First-principles data

- orthorhombic TaNbB3 in Amm2, No. 38, SL with (m, n) = (1, 1): PBEsol+DMFT calculated electronic band gap 0.00 eV
- cubic inverse perovskite Ca3GeO: HSE03 (remark: doubtful: differences from other cells or methods may come from unequal k-meshes, smearings or other settings) calculated electronic band gap 0.40 eV [lab value: Ca3GeO (Imma): optical gap 0.8 eV (from a Tauc plot for a direct gap, at room temperature, by diffuse reflectance, on a pressed powder)]
- tetragonal Co3Pt in P4/mmm, No. 123: HSE12 calculated electronic band gap 0.00 eV
- post-perovskite MgGeO3 in Cmcm, No. 63: TASK calculated electronic band gap 4.72 eV [lab value: MgGeO3 (Pbca): optical gap 5.68 eV (polycrystal, 295 K, diffuse reflectance)]